AgAuS2 (silver gold sulfide) [C2/m] by r2SCAN -> lowest Γ-point phonon frequency excluding acoustic modes (imaginary reported as negative) 44.28 1/cm
Bi2Te2Se [Immm] by vdW-DF-cx -> E_f -0.19 eV atom⁻¹; vs experiment: Bi2Te2Se (R-3m): formation enthalpy = -102 kJ/mol, or -0.211 eV per atom (at 298 K, by electromotive force measurements)
Sn2CGe [I-42d] by PBEsol on HSE06 bands + SOC -> μ_n (directional avg., T = 300 K) 50120 cm²/Vs, μ_n (⊥ c, T = 300 K) 49770 cm²/Vs, μ_e along c at room temperature 50800 cm²/Vs, one-third of the trace of the hole mobility tensor at room temperature 611.8 cm²/Vs, μ_h (⊥ c, 300 K) 488.9 cm²/Vs, μ_h along c at room temperature 857.6 cm²/Vs
RbKCl2 [Fm-3m] by HSE06 -> volume 29.6 Å³ per atom
ordered Mg0.4Cd0.6S [R-3m], +1% biaxial strain parallel to (10-10) by r2SCAN -> relative change in the (10-10) interplanar spacing -0.715 %
Ag4I3Br [I-42m] by HSE06 -> calculated direct band gap 2.460 eV
Zn2Ga2O5 (zinc gallium oxide) [R3m] by r2SCAN -> effective mass of electrons 0.23 m₀
ordered CGe0.5Si3.5 [Imm2] by PET-OMAD-S (machine-learned potential) -> G_Hill 65.95 GPa, aggregate Young's modulus Y (VRH) 166.4 GPa, polycrystalline Poisson's ratio ν (Hill average) 0.261, empirical Vickers hardness estimate 9.958 GPa, longitudinal sound velocity v_l (polycrystalline) 8.183 km/s, S-wave velocity of the polycrystalline material 4.651 km/s
Mg6SnO8 (magnesium tin oxide) [Fm-3m] by PET-OMAD-S (machine-learned potential) -> longitudinal sound velocity v_l (polycrystalline) 7.767 km/s, S-wave velocity of the polycrystalline material 4.677 km/s, elastic Debye temperature θ_D 704.5 K
Be2Pb2P3Sb [C2] by HISS+SOC (remark: doubtful) -> calculated direct band gap 0.570 eV
GaInAg2Se2Te2 [C2], +3% biaxial strain in (001), no Poisson relaxation by PET-OMAD-S+D3(BJ) (machine-learned potential) -> lowest Γ-point phonon frequency excluding acoustic modes (imaginary reported as negative) 26.55 1/cm
CaTl2Cl4 (calcium thallium chloride) [C2/m] by SevenNet-l3i5 (machine-learned potential) -> lowest Γ-point phonon frequency excluding acoustic modes (imaginary reported as negative) 20.13 1/cm